DFT results

crystal  space group  system  theory  remark  result  experiment
spinel Si₃N₄  -  at 4 gigapascals  PBEsol0  -  calculated minimum direct band gap 5.494 eV  Si3N4 (cubic spinel, Fd-3m) at ambient pressure: band gap 4.8 eV (powder, soft X-ray absorption and emission spectroscopy)
Mn₃Co₆Ga₂Ge (manganese cobalt gallium germanide)  P3̄m1, #164  under uniaxial strain of -4.5% in the [112̄0] direction  DFT-PBE  doubtful  electronic density of states near the Fermi level (within about 0.4 eV) 0.552 states/eV per atom; spin polarization ratio near the Fermi energy 58.27 %; elastic strain energy 18.65 meV per atom  -
Ga₃LuO₆ (gallium lutetium oxide)  R3, #146  -  DFT-PBE  -  V/N 10.9 Å3/atom  -
Sb₂Se₃  Pnma, #62  -  revTPSS  doubtful: the k-points may have missed a band edge, or a crossing of bands  me* 0.52 m₀  electron mass 2.2 m_e
CdHgZnSe3  P3m1  -  Stillinger-Weber (force field)  without LO-TO splitting  highest-frequency Γ mode without LO–TO splitting 313 cm⁻¹  -
CsGaSeTe  Fmmm  -  DFT-PBE  doubtful  me* 0.47 m₀  -
intermetallic Fe₃Pt₃Pd₂Ni₄  Pmm2, #25  -  DFT-PBE  -  magnetic moment per atom 1.15 μB/atom  -
SnPbSi2Ge4  I-4  +2% biaxial strain in the (001) plane, other dimensions held  DFT-HSE06  doubtful: the step to a band edge, which was taken from another method's bands, may not hold here  calculated band gap Eg 0.00 eV  -
NbTiSi4  F222  -  DFT-r2SCAN  doubtful: it includes the strain energy of another functional's geometry  enthalpy of formation -0.53 eV per atom  -
InGaAl₂As₂Sb₂  C2, #5  -  DFT-PBEsol  doubtful: it includes the strain energy of another functional's geometry  energy relative to the Fmm2 ordering -1.105 meV per atom  -
Zn6Te5Se  P31m  -  HSE06@PBE  -  calculated band gap Eg 1.94 eV  -
LiHgP  F-43m  +3% biaxial strain in the (111) plane  PBE+D3(BJ)  -  elastic strain energy 12.02 meV per atom; mean biaxial stress (tension positive) 3.275 GPa  -
ZnIn₆SiN₈  Pm, #6  -  GFN1-xTB (tight binding)  -  V/N 16.4 Å3/atom  -
Tl4As3  R-3m  -  PET-OMat-S (machine-learned potential)  -  polycrystalline shear modulus in the Voigt-Reuss-Hill approximation 8.50 GPa; Hill-averaged Young's modulus 23.35 GPa; C11 43.71 GPa; C12 21.66 GPa; C13 25.46 GPa; C33 44.55 GPa  -
Ge₂NCl  -  ultrathin sheet  DFT-PBE  -  ionization potential 4.68 eV  -
Au2P3  C2/m  +3% uniaxial strain along [001]  DFT-r2SCAN  -  V/N 19.4 Å3/atom  unstrained Au2P3 (C2/m): volume 18.77 Å³/atom (diffraction)
ZrTiN2  P4/mmm  at 6 GPa  DFT-r2SCAN  without LO-TO splitting  highest-frequency Γ mode without LO–TO splitting 587 cm⁻¹  -
BiTeCl  -  sheet, -1.6% uniaxial strain along a shortest lattice vector  DFT-PBEsol  -  lowest Γ-point phonon frequency excluding acoustic modes (imaginary reported as negative) 96.82 cm⁻¹  -
rhombohedral Sb  R-3m  at 6 GPa  DFT-PBE  -  lattice parameter along the a axis 4.270 angstrom; length of lattice vector c 10.67 angstrom; mass density 7.199 g/cc; average nearest-neighbor distance ⟨dNN⟩ 2.914 angstrom; shortest bond length from Sb to its first coordination sphere 2.914 angstrom; longest Sb–X distance (X = first-shell neighbor) 2.914 angstrom  Sb (A7, R-3m) at ambient pressure: a = 4.307, c = 11.273 Å (299 K); Sb (grey, R-3m) at ambient pressure: density 6.68 g/cm³ (293 K)
BiIn2SbTe6  R3m  -  SevenNet-0+D3(BJ) (machine-learned potential)  without LO-TO splitting  highest-frequency Γ mode without LO–TO splitting 162 cm⁻¹  -
Sr₂HfZrO₆ (strontium hafnium zirconium oxide)  I4/m, #87  +0.8% isotropic strain within the (001) plane  DFT (LDA)  -  me* 0.63 m₀  -
TaMoS₂Se₂  P3m1, #156  -  optB88-vdW  -  enthalpy of formation -0.95 eV per atom  -
Fe₃CoB₄ (iron cobalt boride)  Pm, #6  under uniaxial strain of +3% in the [010] direction  DFT-PBE  -  lattice parameter along the a axis 3.943 angstrom; unit-cell edge length b 3.059 angstrom; length of lattice vector c 5.285 angstrom; mass density 7.025 g/cc; average nearest-neighbor distance ⟨dNN⟩ 1.968 angstrom; shortest bond length from Co to its first coordination sphere 2.085 angstrom  -
InGaSe₂ (indium gallium selenide)  R3m, #160  -  SevenNet-0+D3(BJ) (machine-learned potential)  -  enthalpy of formation -0.52 eV per atom  -
intermetallic TiMoAl  F4̄3m, #216  -  LAK  -  electronic density of states near the Fermi level (within about 0.2 eV) 1.483 states/eV per atom; mean carrier speed at the Fermi energy 2.041 10⁵ m/s  -
TiSSe  P3m1, #156  at the lattice parameters of HfSSe  DFT-r2SCAN  doubtful  me* 1.16 m₀  -
Cd₄SSe₂Te  Pm, #6  under uniaxial strain of -1.5% in the [010] direction  DFT-PBE  -  longest Te–X distance (X = first-shell neighbor) 2.842 angstrom; strain averaged over the two transverse directions 0.504 %  -
Ga₂TeSe  R3m, #160  -  PET-OMAD-S+D3(BJ) (machine-learned potential)  -  polycrystalline shear modulus in the Voigt-Reuss-Hill approximation 21.05 GPa; Hill-averaged Young's modulus 52.98 GPa; C11 85.96 GPa; C12 25.56 GPa; C13 17.64 GPa; C33 49.39 GPa  -
NiPtF₆ (nickel platinum fluoride)  R3̄, #148  +1.5% isotropic strain within the (0001) plane  DFT (LDA)  -  magnetic moment per atom 0.25 μB/atom  unstrained NiPtF6 (LiSbF6 type, R-3): saturation moment per atom 0.136 μB (4.2 K, magnetization vs 1/H)
cubic InP  F4̄3m, #216  [110]–[001] shear strain: +1.2%  GW (G0W0@PBE)  -  calculated band gap Eg 1.17 eV  unstrained InP (F-43m): band gap 1.35 eV (300 K)
intermetallic GaAlBi₂  P3m1, #156  -  WC  -  lowest Γ-point phonon frequency excluding acoustic modes (imaginary reported as negative) 26.60 cm⁻¹  -
Hf2WMoSi8  Cmm2  -  PET-OMAD-S (machine-learned potential)  -  polycrystalline shear modulus in the Voigt-Reuss-Hill approximation 96.26 GPa; Hill-averaged Young's modulus 241.2 GPa; polycrystalline Poisson's ratio ν (Hill average) 0.253; longitudinal acoustic velocity (polycrystalline average) 5.966 km s⁻¹; polycrystalline transverse sound velocity 3.430 km s⁻¹; ΘD (elastic) 464.3 K  -